Computed values

monoclinic Ag2CuFrS2 (No. 12) / PET-MAD-S 1.6 (machine-learned potential) (remark: doubtful: it relaxed to a cell whose proportions differ from the given one's by over 8%) / atomic volume: 31 Å³ per atom
V4RhPt (F-43m), +1.2% biaxial strain in the (001) plane / r2SCAN / atomic volume: 13 Å³ per atom
trigonal GaHSiSr (No. 156), -1.2% biaxial strain in the (10-10) plane / SOGGA / atomic volume: 17 Å³ per atom; vs experimental value: unstrained GaHSiSr (P3m1): volume = 19.00 Å³/atom (diffraction)
Mn7Ni3 (C2/m) / PBEsol (remark: not the ground state; doubtful) / atomic volume: 11 Å³ per atom
rhombohedral Ga3InN4 (No. 160) / PET-OMAD-S (machine-learned potential) / atomic volume: 12 Å³ per atom
monoclinic F2GaO8P2Sr2 (No. 14), +0.75% biaxial strain in the (001) plane / PET-OMAD-S+D3(BJ) (machine-learned potential) / atomic volume: 13 Å³ per atom
Zn2SSe (I41/amd) / PBEsol / atomic volume: 17 Å³ per atom
tetragonal BaCoRhSn2 (No. 129) / r2SCAN / atomic volume: 22 Å³ per atom
tetragonal CsInSe (No. 129) / optB88-vdW / atomic volume: 38 Å³ per atom
Ag2CdSiSe2Te2 (Fmm2) / PBEsol / atomic volume: 28 Å³ per atom
simple cubic phosphorus, at 5 GPa / LDA / atomic volume: 14 Å³ per atom; vs experimental value: P (Cmce) at ambient pressure: volume = 19.03 Å³/atom (293 K, diffraction)
trigonal Al2As3Ga (No. 156), +1.2% biaxial strain in the (0001) plane / PET-OMat-S+D3(BJ) (machine-learned potential) / atomic volume: 23 Å³ per atom
orthorhombic Co7Fe (No. 69) / MEAM (force field) / atomic volume: 11 Å³ per atom
tetragonal OSmSn (No. 129) / r2SCAN / atomic volume: 22 Å³ per atom
CoRuAgCu (Pmm2) / LDA / atomic volume: 13 Å³ per atom
tetragonal Nb8V (No. 139), -2.4% uniaxial strain along [001] / GFN1-xTB (tight binding) / atomic volume: 18 Å³ per atom